According to PBE, TaC (tantalum carbide) (P6₃mc, #186) has a density of states within about 0.4 eV of the Fermi level of 0.380 states/eV per atom. According to PBE, Sr3HfTi2O9 (P4/mmm) has a density of 5.794 g/cm³, a mean distance to the nearest neighbour of 2.145 Å, a lattice constant a of 4.035 Å, a lattice constant c of 11.99 Å and a mean distance from the Hf site to its 6 nearest neighbours of 2.048 Å. According to PBEsol, Zr₃HfO₈ (Amm2, #38) has a calculated smallest direct gap of 4.183 eV. At the HSEsol level, ScGe₂SbTe₅ (P3m1, #156) (+0.75% biaxial strain in the (0001) plane) shows a calculated band gap of 0.63 eV. According to WC, Cu₂Mn₂PAs (P4mm, #99) has a density of states within about 0.2 eV of the Fermi level of 0.337 states/eV per atom and a largest spin moment on one atom of 2.707 μB. According to r2SCAN, PtNi₃Si₄ (R3, #146) has a volume of 12.0 Å³ per atom. At the PBEsol level, MoNbN₂ (P4/mmm, #123) shows a formation energy of -0.73 eV per atom. At the r2SCAN level, B₃N₂P (Imm2, #44) (+1.6% uniaxial strain along [100], other dimensions held) shows an energy relative to the unstrained cell of 3.257 meV/atom and a uniaxial stress, positive in tension of 8.832 GPa. At the optB88-vdW level, In₂TeSe (R3m, #160) shows a bulk modulus of 29 GPa. At the PET-OMat-S (machine-learned potential) level, Ni2Cu3Al3 (P4mm) shows a volume of 12.6 Å³ per atom. Measurements on Mn (I-43m) find a volume of 12.21 Å³/atom (298 K, diffraction). At the PBE level, Mn (Im-3m) (remark: not the ground state) shows a volume of 11.0 Å³ per atom. At the r2SCAN level, Cd₂SeS (Pmn2₁, #31) (+1.5% biaxial strain in the (001) plane, other dimensions held) (remark: doubtful) shows a hole mass (harmonic mean over directions) of 0.305 m_e. Experimentally, As (R-3m) has a volume of 21.30 Å³/atom (4 K, diffraction). At the rSCAN level, sc arsenic shows a volume of 19.8 Å³ per atom. In experiments on Ti (P63/mmc), the shear modulus is 44.8 GPa (polycrystal, 298 K). In experiments on Ti (hcp, P63/mmc), the Young's modulus is 110 GPa. According to revPBE, Ti (Fm-3m) has a density of states within about 0.2 eV of the Fermi level of 1.758 states/eV per atom, a mean Fermi velocity of 3.284 10⁵ m/s, a shear modulus (Hill average) of 37.72 GPa, a Young's modulus (Hill average) of 100.8 GPa, an elastic constant C11 of 128.6 GPa and an elastic constant C12 of 89.26 GPa. At the PBEsol level, SnGeO₄ (Cmmm, #65) (+5.4% shear strain between [001] and [010]) shows a lowest optical phonon at the zone centre (negative if imaginary) of 115.0 cm⁻¹. At the PBE level, TiV₂NbO₈ (C2/m, #12) (-1% biaxial strain in the (010) plane) shows a volume of 10.6 Å³ per atom. According to PBE, BaCrSb2 (I4/mmm) (-2.25% uniaxial strain along [001]) has a density of states within about 0.2 eV of the Fermi level of 0.752 states/eV per atom and a largest spin moment on one atom of 3.853 μB. According to PBEsol, MoFeNi₂ (Pmmm, #47) has a formation energy of 0.00 eV per atom. Experiment gives GaAs0.5Sb0.5 (alloy, F-43m) at ambient pressure a band gap of 0.81 eV. At the LAK level, Ga₂AsSb (P4̄m2, #115) (at 3 GPa) shows a calculated band gap of 0.00 eV. At the PBEsol level, Be2C (Fm-3m) (+3% uniaxial strain along [110], other dimensions held) (remark: without LO-TO splitting) shows a highest zone-center phonon frequency of 713 cm⁻¹. At the LDA level, TiNiSi₄ (R3̄m, #166) (-1% uniaxial strain along [11-20]) shows a density of states within about 0.2 eV of the Fermi level of 0.335 states/eV per atom, an energy relative to the unstrained cell of 0.697 meV/atom and a uniaxial stress, positive in tension of -1.601 GPa. According to PBEsol, TiTa₂W₂C₅ (Imm2, #44) has a volume of 10.5 Å³ per atom. According to PET-MAD-S 1.6 (machine-learned potential), Al3B5As8 (Cm) (-1% biaxial strain in the (010) plane) has an energy relative to the unstrained cell of 2.231 meV/atom and a mean in-plane stress, positive in tension of -2.147 GPa. At the PBEsol level, In₂PSb (R3m, #160) shows a lattice constant a of 4.379 Å, a lattice constant c of 21.58 Å, a density of 5.316 g/cm³, a mean distance to the nearest neighbour of 2.619 Å, a shortest distance from P to its first shell of neighbours of 2.545 Å and a longest distance from P to its first shell of neighbours of 2.634 Å. At the LDA level, NaBiZr₂O₆ (R3, #146) (-1% biaxial strain in the (10-10) plane) shows a calculated band gap of 3.08 eV. Experimentally, Se (P3221) at ambient pressure has a volume of 27.10 Å³/atom (diffraction). At the PBE+D3(BJ) level, t-selenium (at 4 GPa) shows a volume of 21.8 Å³ per atom. According to r2SCAN, GaP (R-3m) (+1% biaxial strain in the (11-20) plane, other dimensions held) has an energy relative to the unstrained cell of 2.595 meV/atom and a mean in-plane stress, positive in tension of 1.996 GPa. At the r2SCAN level, La₃Ti₂N₃O₄ (I4̄m2, #119) shows a calculated smallest direct gap of 1.369 eV. At the PBEsol level, ZrMoO₆ (Pmm2, #25) shows a lattice constant a of 3.863 Å, a lattice constant b of 7.769 Å, a lattice constant c of 4.122 Å, a density of 3.801 g/cm³, a mean distance to the nearest neighbour of 1.890 Å and a shortest distance from Mo to its first shell of neighbours of 1.724 Å. According to PBEsol, Li3SiC2 (Imm2) has a mean electron effective mass of 0.84 electron masses. According to LDA, 1T-VTe2 (P-3m1) has a net magnetic moment of 0.00 μB per atom. At the PBE level, beta1-Cu₃Al shows a volume of 12.6 Å³ per atom.